DFT results

At the CAM-B3LYP level, beta-GaSe [P63/mmc] (+0.75% uniaxial strain along [1-100]) shows a calculated band gap of 4.28 eV. Experimentally, unstrained GaSe (P63/mmc) has a band gap of 2.0 eV.

According to HSE, Al2LaZn3 [P6/mmm] has a calculated band gap of 0.00 eV.

At the GAM level, Ni$_2$ZrSi$_2$ [#139] (-2.25% biaxial strain in the (110) plane) shows a calculated band gap of 0.00 eV.

At the GGA-PBEsol level, Ag$_5$ScSr [#119] shows a calculated band gap of 0.00 eV.

According to HISS, WSCl$_4$ [#2] (at 2 GPa) has a calculated band gap of 3.04 eV.

At the HSE level, KN$_3$ [#166] shows a calculated band gap of 5.39 eV.

According to HSE, HfY$_2$N$_3$ [#164] has a calculated band gap of 0.00 eV.

According to CAM-B3LYP, Sc$_4$ZnCdO$_8$ [#216] (on the lattice of CdZnIn4O8) has a calculated band gap of 7.57 eV.

According to LC-ωPBE+SOC, Sr4Ti3O10 [I4/mmm] (+1% biaxial strain in the (001) plane) has a calculated band gap of 8.61 eV. As measured, Sr4Ti3O10 (I4/mmm) has a band gap of 3.39 eV (film, 49.3 nm, in the basal plane, ellipsometry and reflectivity).

According to DD-r2SCANH, SiSSe [C2/m] (-1.5% biaxial strain in the (001) plane) has a calculated band gap of 4.29 eV.

At the HISS level, Ni$_4$PtFe [#10] shows a calculated band gap of 0.00 eV.

According to rev-vdW-DF2, MoMgN$_2$ [#194] (+3% biaxial strain in the (10-10) plane) has a calculated band gap of 0.77 eV.

At the rev-vdW-DF2 level, AlCuNi$_2$ [#139] (+1% biaxial strain in the (001) plane) shows a calculated band gap of 0.00 eV.

According to BEEF-vdW, Sc$_2$Te$_3$ [#15] (at 6 GPa) has a calculated band gap of 0.00 eV.

According to HISS, GaIn$_5$As$_2$Sb$_4$ [#5] (+1.5% biaxial strain in the (001) plane) has a calculated band gap of 0.34 eV.

At the HSE level, monoclinic NbAlO$_4$ [#12] (+3% uniaxial strain along [010]) shows a calculated band gap of 5.02 eV.

At the HSE level, AgLa [Pm-3m] (on the lattice of MgLa) shows a calculated band gap of 0.00 eV. As measured, unstrained AgLa (Pm-3m) has a band gap of 0 eV (a metal, no gap).

According to HSE, alpha-Sn (+3% biaxial strain in the (001) plane) (remark: doubtful) has a calculated band gap of 0.38 eV. Experimentally, unstrained Sn (α, Fd-3m) has a band gap of 0.0 eV (0 K).

According to HSE, RhScH$_6$ [#166] has a calculated band gap of 0.72 eV.

At the HSE level, Ga$_3$InNAs$_3$ [#6] (+1% biaxial strain in the (010) plane) shows a calculated band gap of 0.00 eV.

At the HSE level, rock-salt ZnO shows a calculated band gap of 2.71 eV. Experimentally, ZnO (hexagonal) has a band gap of 3.3 eV (298 K, direct, approximate).

At the HSE level, ZrFeRhGa [F-43m] shows a calculated band gap of 0.86 eV.

According to r2SCAN+SOC, ε-SnCu$_3$ [#59] (+1.6% biaxial strain in the (001) plane, other dimensions held) has a calculated band gap of 0.00 eV. In experiments on unstrained SnCu3 (Cmcm), the band gap is 0 eV (metallic, no gap).

At the LDA level, Sc$_3$YO$_8$ [#8] shows a calculated band gap of 3.32 eV.